Calculated properties

| crystal | symmetry | case | theory | remark | result | experiment |
|---|---|---|---|---|---|---|
| AlBN2 | Pmmn | - | optB88-vdW | - | electron effective mass m* 0.63 m_0 | - |
| scandium arsenate | I-4, tetragonal | - | optB86b-vdW+U | doubtful | hole effective mass (harmonic mean over directions) 3.402 m_0 | - |
| rock-salt TiN | Fm-3m | - | PBE+SOC | - | average DOS within approximately ±0.2 eV of the Fermi level 0.408 states/eV per atom; average band velocity magnitude at EF 7.207 10⁵ m/s | - |
| ZnSiN2 | R3m | - | PBE+D3(BJ) | doubtful | static εr 10.8 | - |
| Hf2TiSiO8 | Cmm2, orthorhombic | - | PBEsol | - | static εr 63.7 | - |
| ordered GeTi0.5Zr0.5O3 | P4/mmm, tetragonal | - | r2SCAN | - | electron effective mass m* 0.30 m_0 | - |
| defect chalcopyrite cadmium indium telluride | - | under uniaxial strain of +1.6% in the [001] direction | r2SCAN | - | frequency of the lowest Γ-point optical mode (negative values denote imaginary frequencies) 46.54 1/cm; mean electronic dielectric constant ε∞ 8.211; directionally averaged long-wavelength refractive index 2.865 | - |
| BeAl | P-6m2, hexagonal | under 8 GPa pressure | LDA | - | ΔV/V -6.826 % | - |
| W2MoO9 | P4/mmm, tetragonal | - | MS2 | doubtful: it includes the strain energy of another functional's geometry | E_form -2.06 eV/atom | - |
| RuNb2N3 | P-3m1, trigonal | - | r2SCAN | - | average volume per atom 10.4 Å3/atom | - |
| TiSSe | P-3m1, trigonal | - | rev-vdW-DF2 | - | bulk elastic modulus 42 GPa | - |
| Rb12IClBr10 | C2/m, monoclinic | - | r2SCAN | - | shortest I nearest-neighbour distance 3.655 Å; first-shell I bond distance (max.) 4.176 Å | - |
| MnZrO3 | R3c, rhombohedral | under biaxial strain of -3% in the (0001) plane, other dimensions fixed | r2SCAN | - | largest local magnetic moment (spin contribution) 4.407 μB | - |
| ordered Cd0.25Hg0.5Zn0.25S | Amm2, orthorhombic | under biaxial strain of +3% in the (100) plane | PBEsol | - | average volume per atom 24.4 Å3/atom | - |
| Ca2AsVO6 | I4/m, tetragonal | - | LDA | - | average DOS within approximately ±0.2 eV of the Fermi level 0.440 states/eV per atom; DOS spin polarization near EF 91.13 %; largest local magnetic moment (spin contribution) 1.848 μB | - |
| TiSn3S4Se4 | C2/m, monoclinic | under uniaxial strain of +1.2% in the [001] direction | r2SCAN | - | lattice parameter a 12.61 Å; b lattice parameter 7.689 Å; lattice parameter c 7.410 Å; theoretical density 4.731 g/cm^3; mean nearest-neighbour (NN) spacing 2.562 Å; shortest S nearest-neighbour distance 2.472 Å | - |
| TaZrTi2Si4 | Pmmm, orthorhombic | - | PBEsol | - | theoretical density 6.490 g/cm^3; mean nearest-neighbour (NN) spacing 2.590 Å; lattice parameter a 3.637 Å; b lattice parameter 4.481 Å; lattice parameter c 7.538 Å; average distance from the Ta site to its 12 nearest neighbors 2.848 Å | - |
| CuSn4 | Ccce, orthorhombic | under biaxial strain of +3% in the (010) plane | PBEsol | doubtful: the k-mesh, or the interpolation on it, may be too coarse | average volume per atom 23.8 Å3/atom | - |
| HfWO4 | P4/mmm, tetragonal | +1.5% strain along [001], no Poisson relaxation | PBEsol | - | mean nearest-neighbour (NN) spacing 2.141 Å; shortest Hf nearest-neighbour distance 2.185 Å; first-shell Hf bond distance (max.) 2.185 Å | - |
| rock-salt TaC | Fm-3m | - | SCAN | doubtful: it includes the strain energy of another functional's geometry | E_form -0.64 eV/atom | formation enthalpy = -146.4 kJ/mol (single crystal, 298 K) |
| NbWMoSi6 | Fmm2, orthorhombic | under biaxial strain of +0.8% in the (001) plane | LDA | - | average DOS within approximately ±0.2 eV of the Fermi level 0.293 states/eV per atom | - |
| ScSnInC2 | P-4m2 | - | PBE | - | average volume per atom 20.9 Å3/atom | - |
| MgO | F-43m | - | MACE-MPA-0 (machine-learned potential) | - | bulk elastic modulus 114 GPa | MgO (Fm-3m): bulk modulus = 164 GPa |
| lead(II) oxide | - | freestanding sheet | PBE | - | ionisation energy 4.57 eV | - |